rock-salt titanium nitride was studied in PBEsol, where its atomic volume equals 9.3 Å3/atom. Measurements on it find a volume of 9.49 Å³/atom (diffraction).

Au3EuIn3 (space group Pmmn, #59) was studied in PBE+U, where its atomic volume equals 24.2 Å3/atom.

Within LDA, Al5C4Si2Ta (space group P-3m1, #164) is found to have an atomic volume of 11.9 Å3/atom.

Within PBEsol, ordered Ge0.25Si0.75 (space group P3m1, #156) is found to have an atomic volume of 20.6 Å3/atom.

ordered Sb2S1.5Te1.5 (space group C2/m, #12) ((100) biaxial strain, ε = -0.75%) was studied in PBE+D3(BJ), where its atomic volume equals 28.0 Å3/atom.

Within PBE+D3, wurtzite cadmium selenide is found to have an atomic volume of 28.4 Å3/atom. As measured, it has a volume of 28.05 Å³/atom (diffraction).

Within PBE, stannite CuInSe4Zn2 (pressure: 2 GPa) is found to have an atomic volume of 23.7 Å3/atom.

Ru (space group Fm-3m) was studied in PET-OMat-S (machine-learned potential), where its atomic volume equals 13.8 Å3/atom. Experiment gives Ru (P63/mmc) a volume of 13.57 Å³/atom (diffraction).